Calculated properties

| Compound | Symmetry | System | Functional | Remark | Calculated band gap [eV] | experiment |
|---|---|---|---|---|---|---|
| orthorhombic Co-Cu-Ag-Al compound Co<sub>6</sub>Cu<sub>2</sub>AgAl<sub>6</sub> | Fmmm | - | DFT (PBEsol) | - | 0.00 | - |
| Al6As5Sb | Pm | - | v2-sregTM | - | 1.08 | - |
| NbMoCo | Cm | at 7.5 GPa | HSE06 hybrid DFT | - | 0.00 | - |
| C14H18Br2N2Pd | P-1 | at 6 GPa | TASK | - | 2.84 | - |
| CuGeO3 | R3c | - | r2SCAN meta-GGA | - | 0.00 | CuGeO3 (Pmma): optical gap 3.5 eV (roughly, at an unstated temperature, from the absorption edge) |
| monoclinic Cs<sub>2</sub>Au<sub>2</sub>SeS<sub>5</sub> | C2 | - | revM11 | - | 7.68 | - |
| rutile vanadium dioxide | P4<sub>2</sub>/mnm | -2.25% strain along [110], no Poisson relaxation | DFT (PBEsol) | - | 0.00 | unstrained VO2 (phase not stated): optical gap 0.6 eV (semiconducting low-temperature phase, approximate, gradual absorption edge, optical absorption) |
| tetragonal Sr-Au-Ga compound SrAuGa<sub>6</sub> | P4/mmm | - | HSE06 hybrid DFT | - | 0.00 | - |
| orthorhombic indium gallium aluminum nitride InGa<sub>2</sub>Al<sub>3</sub>N<sub>6</sub> | Amm2 | - | HSE06 hybrid DFT | - | 2.80 | - |
| cubic Ru-Ir compound RuIr<sub>7</sub> | Fm-3m | - | rSCAN | - | 0.00 | - |
| tetragonal Ag<sub>2</sub>ZnSiTe<sub>4</sub> | I-4 | - | HSE06 hybrid DFT | - | 1.56 | - |
| Ta2Al2O2BrCl7 | P1 | - | vdW-DF2 | - | 0.00 | - |
| monoclinic La<sub>4</sub>N<sub>2</sub>O<sub>3</sub> | C2/m | - | HSE06 hybrid DFT | - | 2.71 | - |
| Pb5SnSe6 | P-3m1 | +1% biaxial strain in the (11-20) plane | r2SCAN meta-GGA | - | 0.41 | - |
| monoclinic Cu<sub>4</sub>BeZnGe<sub>2</sub>Se<sub>6</sub>Te<sub>2</sub> | Pm | (001) biaxial strain, ε = -0.8% | BEEF-vdW | - | 0.00 | - |
| tetragonal BaYPdNiO<sub>5</sub> | P4mm | 2.5 GPa | DFT (PBEsol) | - | 0.00 | - |
| C6H4N2Se | P21/c | at 6 GPa | HSE06+D3(BJ) | - | 3.78 | - |
| bcc SF6 | Im-3m | - | HSE06+D3 | - | 9.32 | - |
| hexagonal Sr-Au-Ga compound SrAu<sub>3</sub>Ga<sub>2</sub> | P6/mmm | - | DFT-LDA | - | 0.00 | - |
| orthorhombic perovskite cadmium titanium oxide | Pnma | -0.8% [001] uniaxial strain | GW (G₀W₀@PBE) | - | 3.67 | unstrained CdTiO3 (Pnma): band gap 2.8 eV (powder, diffuse reflectance) |
| BiSbTe3 | R3m | - | DFT (PBEsol) | doubtful: it relaxed to a cell whose proportions differ from the given one's by over 8% | 0.00 | - |
| orthorhombic Sc<sub>2</sub>ZrNiCu<sub>2</sub>Ga<sub>3</sub> | Ima2 | - | HSE06 hybrid DFT | - | 0.00 | - |
| Nb2Co3Si | P63/mmc | - | DFT (PBEsol) | - | 0.00 | - |
| tetragonal sodium tetrafluoroaurate | P4/mmm | - | DFT-LDA | - | 0.00 | - |